[r²SCAN] potassium fluoride (F-43m): cell volume per atom = 25 Å^3/atom; vs lab value: KF (Fm-3m): volume = 19.11 Å³/atom (diffraction)
[r²SCAN] LiScCo4 (F-43m): density = 6.11 g/cm3, E_compound − E_competing phases = 50 meV/atom, crystal binding energy relative to isolated atoms = 4.17 eV atom⁻¹, density of states at the Fermi level = 0.66 per eV per atom
[r²SCAN+U] MnSrCl4 (I4_1/a): largest site-resolved magnetic moment = 4.39 Bohr magnetons, saturation magnetic polarisation Js = 0.00 T, energy of the lowest non-ferromagnetic order relative to the ferromagnetic state = -2 meV per magnetic atom
[DD-RSH-CAM with spin-orbit coupling] Tl2SeCl6 (Fm-3m): calculated electronic band gap = 3.8 eV
[GGA-PBE] GdV2B6 (Immm): formation energy = -0.7 eV atom⁻¹
[r²SCAN+rVV10] Li2MnBr4 (Cmmm): cell volume per atom = 23 Å^3/atom
[r²SCAN] NiY2As2 (P6_3/mmc): formation energy = -1.4 eV atom⁻¹
[r²SCAN] Ta3Hf4N8 (R-3m): magnetization M = 0.0 μB/atom
[HSE] NbLiN2 (P2_1/m): calculated electronic band gap = 2.1 eV
[r²SCAN] Re4W3B3 (P6_3mc): formation energy = -0.2 eV atom⁻¹
[r²SCAN+rVV10] InCsSe2 (I4/mcm): formation energy = -1.1 eV atom⁻¹
[r²SCAN] spinel-type dilithium molybdate: magnetization M = 0.0 μB/atom
[r²SCAN+U+rVV10] FeAgNa2Cl6 (P2_1/c): density = 3.24 g/cm3, E_compound − E_competing phases = 0 meV/atom
[r²SCAN] WMo2Co3P3 (Amm2): shear elastic modulus = 141 GPa, Young's modulus = 361 GPa
[r²SCAN+U] Co2NaO4 (Pmma): density = 4.54 g/cm3, E_compound − E_competing phases = 20 meV/atom
[GGA-PBE] Zn4N2IBr (Pmc2_1): magnetization M = 0.0 μB/atom